Ge2Sb2Se5 [Cm], +1.6% biaxial strain in the (010) plane, other dimensions held
functional: HSEsol
calculated bandgap energy: 0.28 eV

Al1 As1 Ga1 P1 [P3m1], -0.5% (0001) biaxial strain
functional: GGA-PBEsol
calculated bandgap energy: 1.05 eV

F2 H1 P1 [P2_12_12_1], under 1.5 GPa
functional: HSE06@PBE
calculated bandgap energy: 3.87 eV

Mg5ZnO6 [P2/m], -1.2% uniaxial strain along [001]
functional: HSE06@PBE
calculated bandgap energy: 5.33 eV

GaAlSb2 [R3m], -2.25% uniaxial strain along [0001]
functional: PW91+SOC
remark: doubtful: the gap is so narrow that the bands may be crossed or inverted
calculated bandgap energy: 0.02 eV

Al1 Ga1 N2 [P3m1], under 0.5 GPa
functional: GW (G0W0 from PBE)
calculated bandgap energy: 4.09 eV

Ge1 S1 [Cmcm], at the lattice parameters of SnS
functional: GGA-PBE
calculated bandgap energy: 1.25 eV
measured: unstrained Ge1 S1 (Pnma): band gap = 1.6 eV

Pb1 S1 [I4/mmm]
functional: r2SCAN0
calculated bandgap energy: 1.77 eV
measured: Pb1 S1 (NaCl type, Fm-3m): band gap = 0.42 eV

Br1 H1 [I4mm]
functional: GW (G0W0 from PBE)
calculated bandgap energy: 7.07 eV

Bi1 Sb3 Se1 Te5 [Cm], +1.2% (100) biaxial strain
functional: HSE06@PBE
remark: doubtful: the step to a band edge, which was taken from another method's bands, may not hold here
calculated bandgap energy: 0.00 eV

Hf3 O8 Si1 [C2/m], -1% (010) biaxial strain
functional: GLLB-SC
calculated bandgap energy: 5.58 eV

chalcopyrite CuInSe2 [I-42d], -1.5% biaxial strain in the (001) plane
functional: r²SCAN
remark: doubtful: so small a gap may close between the k-points
calculated bandgap energy: 0.02 eV
measured: unstrained CuInSe2 (chalcopyrite, I-42d): band gap = 1.0 eV (298 K)

Cl2 Cu1 F1 V1 [P2/m]
functional: HSE03
calculated bandgap energy: 2.78 eV

O4 V1 W1 [Cmmm], +1% (001) biaxial strain
functional: GGA-PBE
calculated bandgap energy: 0.00 eV

Bi1 Ge1 Sb3 Te7 [P3m1]
functional: LDA
remark: doubtful: the gap is so narrow that the bands may be crossed or inverted
calculated bandgap energy: 0.10 eV

Cl6 Cs2 Na1 Y1 [I4/mmm]
functional: rSCAN
calculated bandgap energy: 5.61 eV

La1 Pb2 Ru3 [P6/mmm], under 3 GPa
functional: GGA-PBEsol
calculated bandgap energy: 0.00 eV

S1 Se1 Sn1 [P2/m], under uniaxial strain of +2% in the [001] direction
functional: B3PW91
calculated bandgap energy: 1.67 eV
measured: S1 Se1 Sn1 (alloy, P-3m1): band gap = 1.59 eV (nanostructure, diffuse reflectance)

Ag1 O4 P1 Rb2 [P2_1/m]
functional: HSE06@PBE
calculated bandgap energy: 3.97 eV

Ag2 Li4 Si1 Zn1 [R3m]
functional: revTPSS
calculated bandgap energy: 0.00 eV

Mo1 Te4 W1, two-dimensional crystal, biaxially strained in plane by -1.2%
functional: HSE03
calculated bandgap energy: 1.50 eV

2H-WSe2 [P6_3/mmc], -2% (0001) biaxial strain
functional: HSE06
remark: doubtful: the step to a band edge, which was taken from another method's bands, may not hold here
calculated bandgap energy: 1.35 eV
measured: unstrained WSe2 (P63/mmc): band gap = 1.2 eV (indirect)

BaSnZr2O6 [Pmm2]
functional: GGA-PBE
calculated bandgap energy: 2.90 eV

Mg2 S1 Te1 [P3m1]
functional: AM05
calculated bandgap energy: 1.51 eV

Ge1 N4 Si2 [Imma]
functional: GLLB-SC
calculated bandgap energy: 3.69 eV

Al5 In1 Sb6 [P31m]
functional: HSE06@PBE
calculated bandgap energy: 1.33 eV

zinc-blende GaAs [F-43m]
functional: GW (G0W0 from LDA)
calculated bandgap energy: 0.98 eV
measured: band gap = 1.35 eV (cubic)

rock-salt KBr [Fm-3m], at 2 GPa
functional: B3LYP
calculated bandgap energy: 6.20 eV
measured: KBr (Fm-3m) at ambient pressure: band gap = 7.4 eV

alpha-GeTe [R3m]
functional: HSE06@PBE
calculated bandgap energy: 0.65 eV
measured: band gap = 0.6 eV (distorted rock salt)

Al1 As2 Ga1 [P3m1]
functional: GGA-PBEsol
calculated bandgap energy: 0.71 eV

ScNbP2I2 [Pm]
functional: GW (G0W0 from PBE)
calculated bandgap energy: 1.28 eV

Hf1 Se2 Te2 Ti1, two-dimensional crystal
functional: GGA-PBE
calculated bandgap energy: 0.00 eV